crystal & symmetry & system & method & remark & result & observed \\
\hline
(10$\bar{1}$0)-oriented anti-CdI2-type Ti$_{2}$O surface & - & 12.9 Å slab & PBE & - & E$_{surf}$ 2.61 J/m2 & - \\
K$_{2}$Rb$_{3}$CsBr$_{6}$ & Cmmm & - & SevenNet-l3i5 (machine-learned potential) & - & E$_{form}$ -1.79 eV per atom & - \\
PbSiC2 & P3m1 & - & r2SCAN & - & theoretical energy band gap 0.87 eV & - \\
ordered Si$_{0.5}$Sn$_{0.375}$Ge$_{0.125}$ & P$\bar{4}$3m & - & PET-OMat-S (machine-learned potential) & - & E$_{form}$ 0.14 eV per atom & - \\
NbTaC & P3m1 & - & r2SCAN & - & DOS within ~0.4 eV of E$_{F}$ 0.307 states/eV per atom & - \\
HfTiN2 & P-6m2 & neutral B interstitial, 36-atom cell & PBE & - & DOS within ~0.4 eV of E$_{F}$ 0.326 states/eV per atom & - \\
hexagonal LaBr$_{3}$ & P6$_{3}$/m & - & HSE06@PBE & - & theoretical energy band gap 5.53 eV & band gap 5.9 eV \\
Li$_{4}$SiCPN$_{3}$ & Amm2 & - & PBE & - & electron effective mass m* 0.62 mₑ & - \\
ordered ScTa$_{0.5}$Nb$_{0.5}$O$_{4}$ & I$\bar{4}$ & - & r2SCAN & - & mean atomic volume 11.0 Å3/atom & - \\
Al$_{2}$InN$_{2}$As & I$\bar{4}$m2 & Fe$_\text{In}$, 1/5 substitution & LDA & - & unit-cell edge length a 3.398 Å; lattice constant c 15.41 Å; average distance from the dopant site to its 4 nearest neighbors 2.020 Å; relative change in mean atomic volume -2.580 % & - \\
2H-InCuO$_{2}$ & - & Pb$_\text{In}$, 1/8 substitution & PBE & doubtful & net μ$_{spin}$ per cell 0.114 μB; maximum local spin moment 0.012 μB & - \\
TiOCl & Pmmn & - & r2SCAN+D3(BJ) & - & unit-cell edge length a 3.246 Å; lattice parameter b 3.997 Å; lattice constant c 7.427 Å; theoretical density 3.422 g/cm^3; mean nearest-neighbour distance 2.137 Å; average layer-to-layer distance 7.427 Å & a = 3.354 Å (295 K, powder X-ray Rietveld refinement, on the paper's own axes), density 3.14 g/cm³ (298 K) \\
niningerite (MgS) & - & (001)-oriented surface, 7.8 Å slab & LDA & doubtful: it includes the strain energy of another functional's geometry & E$_{surf}$ 0.60 J/m2 & - \\
ordered Sb$_{2}$S$_{0.5}$SeTe$_{1.5}$ & Cm & - & HSE06@PBE & doubtful: the step to a band edge, which was taken from another method's bands, may not hold here & theoretical energy band gap 0.00 eV & - \\
TiCaB$_{4}$C$_{4}$ & P4/m & - & PBE & - & DOS within ~0.4 eV of E$_{F}$ 0.158 states/eV per atom & - \\
cubic perovskite RbMgF3 & Pm-3m & neutral F vacancy, 35-atom cell & PBE & - & average outward movement of the atoms coordinating the defect site 0.074 Å; maximum change in position of a host atom 0.074 Å & - \\
SiC & I4/mmm & neutral V$_\text{Si}$, biaxial ε$_{∥}$ = +2% on (001), 32 atoms/cell & PBEsol & - & average outward movement of the atoms coordinating the defect site 0.098 Å; maximum change in position of a host atom 0.105 Å & - \\
GeSiO4 & Pc & (010) surface, 5.1 Å film & PBEsol & - & theoretical lowest direct bandgap 4.244 eV & - \\
Pb2SSe & R-3m & Sb substituting for Se, 1 in 7 & optB88-vdW & - & theoretical widest band gap in the vicinity of the Fermi level 0.440 eV; theoretical gap between the highest occupied and lowest unoccupied levels 0.000 eV & undoped PbS0.5Se0.5 (alloy, Fm-3m): band gap 0.33 eV (300 K) \\
BaAg5 & P6/mmm & Zn substituting for Ag (6-fold site), under -0.8% of biaxial strain in the (0001) plane, 10% Zn & r2SCAN & - & DOS within ~0.4 eV of E$_{F}$ 0.428 states/eV per atom & - \\
2H-WSe$_{2}$ & - & - & HSE06@PBE & - & theoretical widest band gap in the vicinity of the Fermi level 1.315 eV; theoretical gap between the highest occupied and lowest unoccupied levels 1.315 eV & band gap 1.2 eV (2H) \\
orthorhombic SnS & Pnma & P$_\text{S}$, 1-in-16 doping, with +2.4% equibiaxial strain parallel to (100) & LDA & doubtful: it includes the strain energy of another functional's geometry & energy of substitution 1.72 eV & - \\
Ga$_{2}$InP$_{3}$ & P3m1 & Pb$_\text{Ga}$ (site 1 of 2), 1/8 substitution & PBEsol & - & unit-cell edge length a 4.006 Å; lattice constant c 9.784 Å; average distance from the dopant site to its 4 nearest neighbors 2.647 Å; relative change in mean atomic volume 3.900 % & - \\
Ba3TaNbO8 & R3m & - & PBEsol & - & electron effective mass m* 0.43 mₑ & - \\